DFT results

Q: What does PBEsol give for Fe$_{4}$IrAl$_{5}$ intermetallic (P4/mmm)?
A: The lattice constant a is 2.882 Å, the lattice constant c is 14.31 Å, the density is 7.689 g/cm³, the mean distance to the nearest neighbour is 2.478 Å and the shortest distance between two atoms is 2.462 Å.

Q: What does r²SCAN give for a carbon substitutional on boron (site 2 of 6) in sodium boride (Na$_{3}$B$_{20}$) (P2/m) (1 in 40)?
A: The lattice constant a is 5.680 Å, the lattice constant b is 4.078 Å, the lattice constant c is 9.725 Å, the mean distance from the doped site to its 5 nearest neighbours is 1.664 Å and the change in volume per atom is -1.265 %.

Q: What does r²SCAN give for Te substituting for Se (site 1 of 2) in Y8C3NSe4 (R-3m) (1 in 8)?
A: The lattice constant a is 7.514 Å, the lattice constant c is 19.74 Å, the mean distance from the doped site to its 6 nearest neighbours is 2.990 Å and the change in volume per atom is 1.441 %.

Q: What does rVV10 give for a bromine substitutional on sulfur (site 1 of 5) in Pb$_{4}$Sn$_{2}$S$_{5}$Se (Pm) (1 in 20)?
A: The lattice constant a is 6.090 Å, the lattice constant b is 4.272 Å, the lattice constant c is 12.79 Å, the mean distance from the doped site to its 6 nearest neighbours is 3.205 Å and the change in volume per atom is 1.111 %.

Task: estimate the r²SCAN result for an indium substitutional on silver (11-fold site) in La$_{2}$Ag$_{3}$Cu$_{2}$ intermetallic (C2/m) (1 in 12).
Answer: lattice constant a 10.31 Å, lattice constant b 4.160 Å, lattice constant c 7.100 Å, mean distance from the doped site to its 11 nearest neighbours 3.123 Å and change in volume per atom 1.299 %

Q: What does r²SCAN give for MgCd$_{5}$SeTe$_{5}$ (Pm)?
A: The lattice constant a is 7.914 Å, the lattice constant b is 4.580 Å and the lattice constant c is 11.20 Å.

Task: estimate the r²SCAN result for AlB$_{5}$N$_{6}$ (P3m1).
Answer: lattice constant a 2.645 Å and lattice constant c 13.14 Å

Q: What does r²SCAN give for NbW$_{6}$ intermetallic (C2/m)?
A: The lattice constant a is 7.813 Å, the lattice constant b is 4.505 Å, the lattice constant c is 6.950 Å, the density is 17.51 g/cm³, the mean distance to the nearest neighbour is 2.740 Å and the mean distance from W to its 8 nearest neighbours is 2.759 Å.

Q: What does r²SCAN give for a gallium substitutional on indium in magnesium copper indium telluride (MgCuInTe$_{3}$) (Cm) (1 in 6)?
A: The lattice constant a is 14.76 Å, the lattice constant b is 4.451 Å, the lattice constant c is 6.285 Å, the mean distance from the doped site to its 4 nearest neighbours is 2.669 Å and the change in volume per atom is -1.006 %.

Q: What does r²SCAN give for a titanium substitutional on zirconium (next to 3 Ir and 4 P) in zirconium iridium phosphide (Zr$_{2}$IrP) (P$\bar{1}$) (1 in 16)?
A: The lattice constant a is 3.809 Å, the lattice constant b is 5.303 Å, the lattice constant c is 7.572 Å, the mean distance from the doped site to its 7 nearest neighbours is 2.754 Å and the change in volume per atom is -0.847 %.

Q: What does r²SCAN give for TaRuCoZn intermetallic (F$\bar{4}$3m)?
A: The lattice constant a is 6.010 Å.

Task: estimate the r²SCAN result for a molybdenum substitutional on niobium in barium lanthanum niobium oxide (Ba$_{2}$LaNbO$_{6}$) (R$\bar{3}$) (1 in 4).
Answer: lattice constant a 6.153 Å, lattice constant c 14.74 Å, mean distance from the doped site to its 6 nearest neighbours 1.984 Å and change in volume per atom -0.384 %

Q: What does r²SCAN give for a lead substitutional on gallium in CaZn$_{3}$Ga intermetallic (I4mm) (1 in 5)?
A: The lattice constant a is 4.220 Å, the lattice constant c is 10.79 Å, the mean distance from the doped site to its 5 nearest neighbours is 2.759 Å and the change in volume per atom is 3.045 %.

Task: estimate the r²SCAN result for tantalum iridium silicide (TaIrSi) (Pnma).
Answer: lattice constant a 6.400 Å, lattice constant b 3.780 Å, lattice constant c 7.274 Å, density 15.14 g/cm³, mean distance to the nearest neighbour 2.482 Å and shortest distance between two atoms 2.393 Å
In the lab, TaIrSi (Pnma) shows a = 6.381, b = 3.787, c = 7.268 Å (diffraction, on the paper's own axes).

Task: estimate the r²SCAN result for a lutetium substitutional on zirconium (site 1 of 4) in zirconium telluride (Zr$_{5}$Te$_{6}$) (P$\bar{3}$m1) (1 in 15).
Answer: lattice constant a 11.89 Å, lattice constant c 7.111 Å, mean distance from the doped site to its 6 nearest neighbours 3.026 Å and change in volume per atom 0.684 %

Task: estimate the r²SCAN result for a lithium substitutional on cobalt in L21 Co$_{2}$FeAl (6.25% Li).
Answer: lattice constant a 5.670 Å, mean distance from the doped site to its 8 nearest neighbours 2.480 Å and change in volume per atom 0.703 %

Task: estimate the r²SCAN result for Cu$_{4}$Al$_{3}$ intermetallic (R3m).
Answer: lattice constant a 2.721 Å, lattice constant c 43.11 Å, density 6.041 g/cm³, mean distance to the nearest neighbour 2.543 Å and shortest distance between two atoms 2.518 Å
As measured, Cu4Al3 (ζ) has a density of 5.6 g/cm³.

Task: estimate the r²SCAN result for nickel silver sulfide (NiAgS$_{4}$) (P2/c).
Answer: lattice constant a 7.719 Å, lattice constant b 3.982 Å and lattice constant c 8.428 Å

Q: What does r²SCAN give for Al substituting for Ge (next to 6 Cu and 3 Rh) in CuRhGe (P-62m) (1 in 9)?
A: The lattice constant a is 6.634 Å, the lattice constant c is 3.250 Å, the mean distance from the doped site to its 9 nearest neighbours is 2.554 Å and the change in volume per atom is -0.601 %.

Task: estimate the r²SCAN result for a silver substitutional on cadmium in magnesium cadmium zinc oxide (MgCdZn$_{2}$O$_{4}$) (P2/m) (1 in 4).
Answer: lattice constant a 5.362 Å, lattice constant b 3.073 Å, lattice constant c 5.412 Å, mean distance from the doped site to its 6 nearest neighbours 2.308 Å and change in volume per atom -0.348 %

Q: What does r²SCAN give for an iron substitutional on lithium in ilmenite-type lithium metaniobate (R$\bar{3}$) (1 in 8)?
A: The lattice constant a is 5.213 Å, the lattice constant c is 14.14 Å, the mean distance from the doped site to its 6 nearest neighbours is 2.126 Å and the change in volume per atom is -0.458 %.

Q: What does r²SCAN give for Hf substituting for Ta in TiTaMo2 (P4/mmm) (1 in 8)?
A: The lattice constant a is 4.520 Å, the lattice constant c is 3.189 Å, the mean distance from the doped site to its 8 nearest neighbours is 2.806 Å and the change in volume per atom is 0.584 %.

Q: What does HSE06 give for Cd$_{6}$S$_{2}$SeTe$_{3}$ (P3m1)?
A: The lattice constant a is 4.429 Å and the lattice constant c is 21.78 Å.

Q: What does r²SCAN give for InAlPSb (P3m1)?
A: The lattice constant a is 4.217 Å and the lattice constant c is 7.081 Å.